DFT results

At the HSE06@PBE level, AlB$_2$N$_3$ (space group Amm2) (pressure: 2 GPa) shows a computed smallest direct gap of 3.809 eV.
According to GW (G₀W₀@PBE), ScGaAl2N4 (space group P4mm) (-3% uniaxial strain along [100]) has a computed smallest direct gap of 1.713 eV.
According to PBE0@PBE, SnGe$_3$O$_8$ (space group C2/m) has a computed smallest direct gap of 3.342 eV.
At the GW (G₀W₀@LDA) level, CuAlF4 (space group Cmmm) shows a computed smallest direct gap of 3.509 eV.
At the non-SCC DFTB (tight binding) level, BN (space group P63/mmc) shows a computed smallest direct gap of 2.732 eV. Measurements on BN (hexagonal (h-BN), P63/mmc) find a smallest direct gap of 6.4 eV (film, 300 K, photocurrent spectroscopy).
At the DFT-PBE level, a sheet of Hf$_2$ZrSe$_6$ shows a computed smallest direct gap of 1.287 eV.
According to DFT-HSE06, Ca$_3$GeS (space group Pnma) has a computed smallest direct gap of 1.232 eV.
According to LAK, SnC$_2$O$_6$ (space group C222) has a computed smallest direct gap of 2.997 eV.
According to GW (G₀W₀@PBE), HfZrO4 (space group P-4m2) (+1.6% biaxial strain in the (110) plane, other dimensions held) has a computed smallest direct gap of 5.900 eV.
According to revTPSS, CaSrTi$_2$O$_6$ (space group P4/mmm) has a computed smallest direct gap of 2.192 eV.
At the DFT-HSE06 level, CdPbSSe (space group P3m1) shows a computed smallest direct gap of 2.333 eV.
At the PBE0@PBE level, cassiterite (SnO$_2$) (-1% [001] uniaxial strain) shows a computed smallest direct gap of 3.507 eV. As measured, unstrained SnO2 (rutile, P42/mnm) has a band gap of 3.8 eV (powder, UV-vis-NIR diffuse reflectance).